compound, symmetry, functional, bulk modulus B [GPa], lab value
hafnium niobium nitride Hf4NbN4, #87, r²SCAN, 254, -
Ag13Zn2, C2/m, r²SCAN, 104, -
1T-zirconium disulphide, -, r²SCAN, 27, "bulk modulus 32.7 GPa (powder, synchrotron XRD without pressure medium)"
Fe7Pt intermetallic, #229, r²SCAN, 194, -
Ca4Sb3, I-43d, r2SCAN+rVV10, 43, -
Sr2Ag16Hg intermetallic, #160, r²SCAN, 77, -
MgZnSeS, P3m1, r2SCAN+rVV10, 64, -
zirconium tin oxide Zr7SnO16, #1, r²SCAN, 155, -
V9Fe3Ga4, P-43m, r²SCAN, 148, -
titanium niobium oxide TiNb3O6, #148, r2SCAN+U, 164, -
scandium nitride Sc3N2, #166, r²SCAN, 123, -
indium chromium oxide In31CrO32, #107, r²SCAN, 96, -
yttrium tungsten oxide Y6WO12, #148, r2SCAN+rVV10, 160, -
copper arsenide Cu8As, #63, r²SCAN, 147, -
Ra5Nb4O15, P-3m1, r²SCAN, 114, -
lithium cobalt sulfide LiCo2S4, #227, r²SCAN, 86, -
gadolinium lutetium gallium oxide Gd7LuGa8O24, #8, r²SCAN, 198, -
titanium molybdenum carbide Ti4MoC5, #194, r²SCAN, 284, -
Ta3Os2 intermetallic, #139, r²SCAN, 276, -
mercury indium telluride HgIn4Te3, #215, r2SCAN+rVV10, 33, -
barium scandium oxide Ba2Sc2O5, #55, r²SCAN, 108, -
HfZrO, P21/c, r²SCAN, 177, -
W2Al3Ge, C2, r²SCAN, 182, -
VNi15Al4, R-3m, r²SCAN, 211, -